DFT results

DFT (r2SCAN) gives Y4BiTiTe4 [I4/m, no. 87] a D_calc of 6.43 g cm⁻³, an energy relative to competing phases of 145 meV atom⁻¹, an atomisation energy per atom of 4.51 eV per atom and a N(EF) of 0.65 per eV per atom.
r2SCAN+rVV10 predicts that KSmO2 [P63/mmc, no. 194] (remark: 4f moments left out) has a magnetic moment of 0.00 Bohr magnetons per atom.
r2SCAN+U gives K3Li2Cu3Ti4O12 [C2/m, no. 12] a bulk modulus B0 of 106 GPa.
DFT (r2SCAN) predicts that MgAl2O4 spinel [Fd-3m] (temperature: 300) has a lattice thermal conductivity along the most conductive direction at 300 K (BTE, r2SCAN) of 35.80 W m⁻¹ K⁻¹, a lattice contribution to the thermal conductivity at 300 K (directional average, single isotope per element, r2SCAN + BTE) of 36.25 W m⁻¹ K⁻¹, a 4ph scattering rate Γ_4ph normalised by the total rate for heat-carrying modes at 300 K (BTE with r2SCAN force constants) of 2.7 %, a r2SCAN BTE mean free path Λ50 at 50% thermal conductivity accumulation at 300 K of 86.9 nm, a r2SCAN-BTE κl ∥ a at 300 K of 35.80 W m⁻¹ K⁻¹ and a κL along b at 300 K (r2SCAN, phonon BTE) of 35.80 W m⁻¹ K⁻¹. When it is measured, the thermal conductivity is 23 W/(m K) (single crystal, 303 K, digitized by NIST from a figure with several data sets).
r2SCAN+U predicts that NaGaMo3O8 [P63mc] has a magnetic moment of 0.00 Bohr magnetons per atom.
DFT (r2SCAN) gives RbZnBrCl2 [Pnma, no. 62] a D_calc of 3.29 g cm⁻³, an energy relative to competing phases of 42 meV atom⁻¹ and an atomisation energy per atom of 2.86 eV per atom.
strained cells' levels (r2SCAN, without spin-orbit coupling) gives Cu4CdZnO8 [I-4, no. 82] (temperature: 900, bands: hse06, carriers: electrons, doping: 19) an electron DP constant of 1.2 eV.
DFT (PBEsol) predicts that Ca4SiN4 [P-43m, no. 215] has a magnetic moment of 0.00 Bohr magnetons per atom.